DFT results

* CaMg5Ag2 (Immm), (100) surface, 9.0 Å film: r²SCAN mean nearest-neighbour distance 2.860 angstrom, height difference between the highest and lowest nuclei in the film 7.778 angstrom, smallest interatomic separation 2.787 angstrom
* LaRuCo$_{2}$ (#160), (11-20) surface, 4.1 Å slab: r²SCAN mean nearest-neighbour distance 2.438 angstrom, height difference between the highest and lowest nuclei in the film 2.221 angstrom, smallest interatomic separation 2.372 angstrom
* Pr$_{2}$O$_{2}$Te (praseodymium oxytelluride) (#139): GGA-PBEsol unit-cell parameter a 3.962 angstrom, c 12.64 angstrom, theoretical density 7.387 g cm⁻³, mean nearest-neighbour distance 2.528 angstrom, smallest interatomic separation 2.301 angstrom; vs measured: a = 4.054, c = 12.826 Å (powder X-ray diffraction)
* Ni$_{6}$SnSe$_{2}$ (#107): r²SCAN+rVV10 (remark: doubtful: it includes the strain energy of another functional's geometry) enthalpy of formation -0.21 eV atom⁻¹
* Sr$_{2}$SnO$_{4}$ (strontium orthostannate) (#138), point defect $\mathrm{P_{O}}$ (site 2 of 3), 1 out of 16: r²SCAN unit-cell parameter a 5.995 angstrom, c 12.35 angstrom, mean distance between the dopant and its 2 nearest neighbours 2.431 angstrom, change in cell volume per atom 6.582 %
* cubic tin dioxide (#205), point defect $\mathrm{Si_{O}}$, Si doping level: 12.5%: GGA-PBEsol calculated largest spacing between adjacent energy levels near the Fermi level 0.622 eV, calculated ε(lowest unoccupied) − ε(highest occupied) 0.000 eV; vs measured: SnO2 (P42/mnm): band gap = 3.7 eV (n-type)
* Ta$_{4}$AlSi (#124), neutral point defect $\mathrm{B_{i}}$, 24-atom host supercell: r²SCAN density of states within about 0.4 eV of the Fermi energy 0.518 states/eV per atom
* ε-indium monoselenide (#187), free-standing 2D crystal, layer count 3: r²SCAN+D3(BJ) ionization potential 5.76 eV
* SrMg5Pd2 (Immm), (010) surface, 12.2 Å film: GGA-PBEsol (remark: doubtful) density of states within about 0.2 eV of the Fermi energy 0.519 states/eV per atom
* FePt$_{3}$ (#139), (100) surface, 5.8 Å slab: r²SCAN surface energy per unit area 2.14 J/m²
* Rb$_{2}$RhF$_{6}$ (#164), neutral point defect $\mathrm{Li_{i}}$, pure-element reservoirs, 27-atom supercell: PET-OMat-S (machine-learned potential) E$_{f}$ -3.89 eV
* MgB (#166): r²SCAN density of states within about 0.4 eV of the Fermi energy 0.208 states/eV per atom
* Ti$_{2}$Mn$_{3}$Si (#194), (10-10) surface, 12.2 Å slab: GGA-PBEsol surface energy per unit area 3.06 J/m²
* CdHgZn$_{3}$Te$_{5}$ (#8), (010) surface, 8.8 Å slab: HSE06 surface energy per unit area 0.22 J/m²
* SrPbBaBN$_{3}$ (#139): vdW-DF3-opt1 volume per atom 18.6 A^3/atom
* Y2PdIn8 (P4/mmm), Ag substituting for In (site 1 of 3), 1 in 24: SG4 density of states within about 0.4 eV of the Fermi energy 0.375 states/eV per atom
* Fe$_{4}$Co$_{4}$Pt (#44): EAM (force field) volume per atom 11.5 A^3/atom
* Mg8PdAu2 (Immm), (001) surface, 12.5 Å film: r²SCAN+SOC work function 3.87 eV
* RuPd$_{7}$ (#225), point defect $\mathrm{Mo_{Ru}}$, 1 out of 4: HISS (remark: doubtful) net magnetic moment of the simulation cell (spin only) 16.38 Bohr magnetons, largest local magnetic moment (spin contribution) 3.115 Bohr magnetons
* Ba$_{2}$Zn$_{3}$Ga$_{4}$Sn (#115), neutral point defect $\mathrm{v_{Ga}}$ (site 2 of 3), pure-element reservoirs, 30-atom supercell: r²SCAN E$_{f}$ 0.92 eV
* Sr$_{2}$TaN$_{3}$ (#15), (001) surface, 18.7 Å slab: r²SCAN ionization potential 4.10 eV
* SrMg2Y (P4/mmm), (110) surface, 11.1 Å film: r²SCAN density of states within about 0.2 eV of the Fermi energy 0.944 states/eV per atom
* HfZrS4 (C2/c), sheet, 2 layers: rev-vdW-DF2 calculated band-gap energy 1.18 eV
* InGa$_{3}$N$_{2}$As$_{2}$ (#8), (010) surface, 5.4 Å slab: HSE03 (remark: doubtful: it includes the strain energy of another functional's geometry) surface energy per unit area 0.14 J/m²
* TiRu5Al4 (P4/mmm), (110) surface, 4.2 Å film: r²SCAN density of states within about 0.2 eV of the Fermi energy 1.215 states/eV per atom
* Ag$_{7}$Cu$_{2}$ (#12), neutral point defect $\mathrm{v_{Ag}}$ (site 2 of 4), 36-atom host supercell: GGA-PBEsol density of states within about 0.4 eV of the Fermi energy 0.295 states/eV per atom
* V$_{4}$W$_{5}$ (#139), (100) surface, 9.2 Å slab: LDA net magnetization 0.33 μB/atom
* Ca$_{2}$Ir$_{4}$ZnGe$_{3}$ (#21), point defect $\mathrm{Ga_{Ge}}$ (5-fold site), 1 out of 9: GGA-PBEsol energy of substitution 0.36 eV
* GdCoPb$_{2}$Si (#42): PET-OMat-S (machine-learned potential) Hill-averaged shear modulus G$_{H}$ 24.15 GPa, Young's modulus (Voigt–Reuss–Hill average) 65.02 GPa, mixing enthalpy with respect to I4mm GdCoSi$_{3}$ and I4mm GdCoPb$_{3}$ 126.7 meV atom⁻¹, Poisson's ratio (Voigt–Reuss–Hill average) 0.346, longitudinal sound speed in the polycrystalline material 3.268 km/s, transverse sound velocity v$_{t}$ of the polycrystalline aggregate 1.584 km/s
* Ru$_{4}$Ni$_{3}$ (#12), (001) surface, 7.6 Å slab: HSE06 (remark: doubtful: it includes the strain energy of another functional's geometry) surface energy per unit area 2.69 J/m²
* Ti$_{10}$Ge$_{3}$Si$_{3}$ (#189), point defect $\mathrm{Ni_{Si}}$, 1 out of 6: LDA density of states within about 0.4 eV of the Fermi energy 0.823 states/eV per atom
* B1 scandium monosulfide, point defect $\mathrm{Gd_{Sc}}$, 1 out of 16: GGA-PBEsol energy of substitution -0.16 eV